- SrScRu2Ge2 [P4mm]: MS0 near-Fermi-level density of states (DOS, window half-width ≈ 0.2 eV) 0.512 states/eV per atom
- BaCa4Cd [P4/mmm], -1.5% biaxial strain in the (001) plane: AM05 near-Fermi-level density of states (DOS, window half-width ≈ 0.2 eV) 1.159 states/eV per atom, mean in-plane stress (negative in compression) -0.370 GPa
- Al6ScZr2 [P6/mmm]: AM05 near-Fermi-level density of states (DOS, window half-width ≈ 0.2 eV) 0.372 states/eV per atom
- MoC [Cmcm], at 12 GPa: vdW-DF2 near-Fermi-level density of states (DOS, window half-width ≈ 0.2 eV) 0.540 states/eV per atom, avg. Fermi velocity v_F 5.315 10⁵ m/s
- Hf2Pt3 [I4/mmm]: r2SCAN near-Fermi-level density of states (DOS, window half-width ≈ 0.2 eV) 0.402 states/eV per atom
- Fe3Ge [Fm-3m], +3% biaxial strain in the (110) plane: PBEsol near-Fermi-level density of states (DOS, window half-width ≈ 0.2 eV) 0.805 states/eV per atom, avg. Fermi velocity v_F 2.856 10⁵ m/s, spin polarization around the Fermi energy -22.53 %, maximum atom-resolved spin moment 2.578 Bohr magnetons, energy relative to the unstrained structure 23.08 meV per atom, mean in-plane stress (negative in compression) 9.953 GPa; vs measured: unstrained Fe3Ge (Pm-3m): ordered moment = 2.2 μB (for Fe, by magnetisation measurements)
- Ti2V [Cmcm]: HSE06 (remark: doubtful: the k-mesh, or the interpolation on it, may be too coarse) near-Fermi-level density of states (DOS, window half-width ≈ 0.2 eV) 0.761 states/eV per atom
- Au7Sn [Fm-3m]: LDA (VWN) near-Fermi-level density of states (DOS, window half-width ≈ 0.2 eV) 0.309 states/eV per atom
- Fe3In [Pm-3m]: PBEsol near-Fermi-level density of states (DOS, window half-width ≈ 0.2 eV) 0.492 states/eV per atom, avg. Fermi velocity v_F 3.124 10⁵ m/s, spin polarization around the Fermi energy -53.65 %, arithmetic mean of the Voigt and Reuss shear moduli 66.68 GPa, isotropic Young's modulus in the Voigt–Reuss–Hill (VRH) scheme 177.1 GPa, c11 206.9 GPa
- Ir2NiTi3Zn3 [P-62m]: LDA (remark: doubtful: the average over energy may be far from the value at the Fermi level itself, and can even change the other way) near-Fermi-level density of states (DOS, window half-width ≈ 0.2 eV) 0.774 states/eV per atom
- LaNiSn [P63/mmc]: WC near-Fermi-level density of states (DOS, window half-width ≈ 0.2 eV) 1.086 states/eV per atom
- SiZn4 [I-42m], on the lattice of Au4Si: r²SCAN+D3(BJ) near-Fermi-level density of states (DOS, window half-width ≈ 0.2 eV) 0.329 states/eV per atom
- V6C3N [R3], on the lattice of Ta6C3N: PBEsol near-Fermi-level density of states (DOS, window half-width ≈ 0.2 eV) 0.878 states/eV per atom
- Y2MgAl [P4/mmm], on the lattice of Y2ZnAl: HSE06 near-Fermi-level density of states (DOS, window half-width ≈ 0.2 eV) 0.447 states/eV per atom, avg. Fermi velocity v_F 4.089 10⁵ m/s
- Mg5Y [Cmmm], +2.4% shear strain between [001] and [100]: HSE12s near-Fermi-level density of states (DOS, window half-width ≈ 0.2 eV) 0.482 states/eV per atom, energy relative to the unstrained structure 1.562 meV per atom, shearing stress (τ) 0.839 GPa
- NRe3 [P-6m2]: HSE06 near-Fermi-level density of states (DOS, window half-width ≈ 0.2 eV) 0.362 states/eV per atom, avg. Fermi velocity v_F 7.229 10⁵ m/s
- MoRuV2 [P4/mmm]: r2SCAN near-Fermi-level density of states (DOS, window half-width ≈ 0.2 eV) 0.434 states/eV per atom, avg. Fermi velocity v_F 4.847 10⁵ m/s, arithmetic mean of the Voigt and Reuss shear moduli 120.4 GPa, isotropic Young's modulus in the Voigt–Reuss–Hill (VRH) scheme 312.8 GPa, c11 405.4 GPa, c12 216.0 GPa
- Sn5GeSi3C [Cm], -1.5% biaxial strain in the (001) plane: rVV10 near-Fermi-level density of states (DOS, window half-width ≈ 0.2 eV) 0.064 states/eV per atom
- BaGe3Pd [I4mm], at 1 GPa: r²SCAN-L near-Fermi-level density of states (DOS, window half-width ≈ 0.2 eV) 0.409 states/eV per atom
- Sr2Ni2Si5Ge [Amm2], at 2 GPa: PBEsol near-Fermi-level density of states (DOS, window half-width ≈ 0.2 eV) 0.299 states/eV per atom
- YTiN2 [R-3m]: r²SCAN+SOC near-Fermi-level density of states (DOS, window half-width ≈ 0.2 eV) 0.324 states/eV per atom, avg. Fermi velocity v_F 5.823 10⁵ m/s
- TaTiMo2P4 [Amm2]: AM05 near-Fermi-level density of states (DOS, window half-width ≈ 0.2 eV) 0.353 states/eV per atom
- Fe6GeZn [P4/mmm], +0.8% biaxial strain in the (001) plane: r2SCAN near-Fermi-level density of states (DOS, window half-width ≈ 0.2 eV) 0.411 states/eV per atom, spin polarization around the Fermi energy -41.07 %, maximum atom-resolved spin moment 2.692 Bohr magnetons, energy relative to the unstrained structure 0.781 meV per atom, mean in-plane stress (negative in compression) 1.150 GPa
- B2 RhGa [Pm-3m]: r²SCAN+SOC near-Fermi-level density of states (DOS, window half-width ≈ 0.2 eV) 0.393 states/eV per atom